Computed values

Calculations on cubic Br4Ti with HSEsol yield a formation energy of -1.3 eV per atom. Measurements on it find a formation enthalpy of -616.5 kJ/mol (powder, 298.15 K, calorimetry of the direct reaction of titanium with bromine).
Calculations on C-type O3Y2 with PBE+D3 yield a formation energy of -3.7 eV per atom. Measurements on it find a formation enthalpy of -1907 kJ/mol (298 K).
Calculations on orthorhombic perovskite AlO3Sc with vdW-DF-cx yield an elastic constant C33 of 388 GPa, an elastic constant C44 of 120 GPa and an elastic constant C66 of 158 GPa.
With mTASK, we obtain for hexagonal Na3Sb [P63/mmc] (geometry from r2SCAN plus rVV10 nonlocal correlation) a computed E_g^dir of 2.75 eV. As measured, it has a band gap of 1.1 eV (α).
With revPBE+D3, we obtain for L12 Al3Sc a bulk modulus B_0 of 98 GPa. As measured, it has a bulk modulus of 91.5 GPa (L12 ordered cubic, 298 K).
With r2SCAN+D3, we obtain for BiVO2(SeO3)2 [P21/c] a volume of 14 A^3/atom. As measured, it has a volume of 13.71 Å³/atom (293 K, diffraction).
Calculations on hexagonal CrSi2 with B3LYP yield a unit-cell edge length a of 4.408 angstrom and a cell parameter along the c axis of 6.337 angstrom. Measurements on CrSi2 (P6222) find a = 4.42, c = 6.35 Å (C40).
Calculations on BN [F-43m] with r2SCAN+rVV10 yield a static dielectric constant of 7. Experimentally, it has a static permittivity of 7.1 (zincblende).
Calculations on alpha-MnO4S with SCAN yield a computed bandgap of 3.6 eV.
With r2SCAN, corrected for spin-orbit coupling, we obtain for pyrite-type OsS2 [Pa-3] a formation energy of -0.5 eV per atom. In experiments on it, the formation enthalpy is -35 kcal/mol (298 K).
With RPBE, we obtain for Cr5Si3 [I4/mcm] a Cr spin moment of 0.24 μB and a Si spin moment of 0.00 μB.
With PBE+D3, we obtain for tetragonal Na3PS4 [P-421c] a unit-cell edge length a of 6.832 angstrom and a cell parameter along the c axis of 6.956 angstrom. As measured, Na3PS4 (P-421c) has a = 6.952, c = 7.076 Å (tetragonal).
Calculations on tetragonal WSi2 [I4/mmm] with revTPSS yield a unit-cell edge length a of 3.194 angstrom and a cell parameter along the c axis of 7.813 angstrom. Experiment gives it a = 3.211 Å (tetragonal).
With PBE0, we obtain for α-Cl9Cs3Sb2 [P321] (geometry from r2SCAN plus rVV10 nonlocal correlation) a computed bandgap of 3.6 eV. When it is measured, the optical gap is 2.86 eV (single crystal, 295 K, UV-vis absorption edge).
With PBE0, we obtain for CCsNS [Pnma] a computed bandgap of 6.2 eV.
Calculations on hexagonal Mn3Ge [P63/mmc] with BLYP yield a formation energy of 0.0 eV per atom.